Calculated properties

When CdO in F-43m is calculated with MACE-MPA-0 (machine-learned potential), the bulk modulus B0 is 89 GPa. When CdO (Fm-3m) is measured, the bulk modulus is 140 GPa.

We ran DFT (r2SCAN) on tetragonal CrZrN2 in No. 123 and found that its bulk modulus B0 is 236 GPa.

When cubic CoRuAl in No. 216 is calculated with SevenNet-l3i5 (machine-learned potential), the bulk modulus B0 is 175 GPa.

When K2TaSbO6 in Fm-3m is calculated with DFT (PBEsol), the bulk modulus B0 is 182 GPa.

We ran MACE-MPA-0 (machine-learned potential) on Pd2GeSi in P21/m and found that its bulk modulus B0 is 125 GPa.

When trigonal Al6P5As in No. 156 is calculated with GFN1-xTB (tight binding), the bulk modulus B0 is 69 GPa.

When cubic Pd2SbHg in No. 225 is calculated with DFT (r2SCAN), the bulk modulus B0 is 123 GPa.

We ran DFT (PBE) on tetragonal NbW2 in No. 139 and found that its bulk modulus B0 is 256 GPa.

When rhombohedral ScAlO3 in No. 155 is calculated with SevenNet-l3i5 (machine-learned potential), the bulk modulus B0 is 196 GPa. When ScAlO3 (Pnma) is measured, the bulk modulus is 218 GPa (isothermal equation of state from diffraction to 5.2 GPa).

When orthorhombic Eu2CrMnBi4 in No. 44 is calculated with PET-OMat-S (machine-learned potential), the bulk modulus B0 is 33 GPa.

We ran PET-OMat-S (machine-learned potential) on cubic Sn3Si5 in No. 215 and found that its bulk modulus B0 is 61 GPa.

We ran DFT (PBE) on tetragonal Mg2ZrTiO6 in No. 123 and found that its bulk modulus B0 is 167 GPa.

We ran DFT (r2SCAN) on LiBa2ReO6 in Fm-3m (on the lattice of LiSr2ReO6) and found that its bulk modulus B0 is 153 GPa.

When orthorhombic Cd3SSeTe in No. 44 is calculated with PET-OMAD-S (machine-learned potential), the bulk modulus B0 is 50 GPa.

We ran DFT (PBE) on NbN in Fm-3m (remark: doubtful) and found that its bulk modulus B0 is 309 GPa. In experiments on it, the bulk modulus is 292 GPa (single crystal, from measured single-crystal elastic constants).

When Pt in Fm-3m is calculated with DFT (PBEsol) (remark: doubtful), the bulk modulus B0 is 284 GPa. In experiments on it, the bulk modulus is 278.3 GPa (fcc).

We ran DFT (PBE) on monoclinic Nb2AsP3 in No. 8 and found that its bulk modulus B0 is 145 GPa.

We ran PET-OMAD-S (machine-learned potential) on monoclinic Sc5Ga2N7 in No. 12 and found that its bulk modulus B0 is 204 GPa.

When Sn5Ge3Si2 in Cm is calculated with PET-OMat-S (machine-learned potential), the bulk modulus B0 is 46 GPa.

We ran MACE-MPA-0 (machine-learned potential) on monoclinic IrCoSi2 in No. 4 and found that its bulk modulus B0 is 268 GPa.

When orthorhombic SrCaAsI in No. 25 is calculated with PET-OMat-S (machine-learned potential), the bulk modulus B0 is 19 GPa.

When orthorhombic Cd2ZnSe3 in No. 44 is calculated with Stillinger-Weber (force field), the bulk modulus B0 is 57 GPa.

When trigonal HfTiTaN3 in No. 156 is calculated with PET-OMAD-S (machine-learned potential), the bulk modulus B0 is 281 GPa.

We ran DFT (LDA) on bcc Ta and found that its bulk modulus B0 is 229 GPa. Measurements on it find a bulk modulus of 193 GPa.

We ran PET-OMat-S (machine-learned potential) on SiGe in P63/mmc and found that its bulk modulus B0 is 59 GPa.

We ran MACE-MPA-0 (machine-learned potential) on hexagonal Ti3Hf2CrN6 in No. 174 and found that its bulk modulus B0 is 212 GPa.

When monoclinic MgScSe2I in No. 10 (at the lattice parameters of MgAlSe2I) is calculated with PET-OMat-S+D3(BJ) (machine-learned potential), the bulk modulus B0 is 34 GPa.

When tetragonal BaSrHfTiO6 in No. 123 is calculated with DFT (PBEsol), the bulk modulus B0 is 175 GPa.

We ran MACE-MPA-0 (machine-learned potential) on rhombohedral WTiCSi in No. 160 and found that its bulk modulus B0 is 187 GPa.

We ran DFT (LDA) on hexagonal AlBNAs in No. 187 and found that its bulk modulus B0 is 80 GPa.

We ran DFT (PBEsol) on trigonal MgHg5Se3Te3 in No. 156 and found that its bulk modulus B0 is 44 GPa.

We ran MACE-MPA-0 (machine-learned potential) on orthorhombic HfWO5 in No. 31 and found that its bulk modulus B0 is 173 GPa.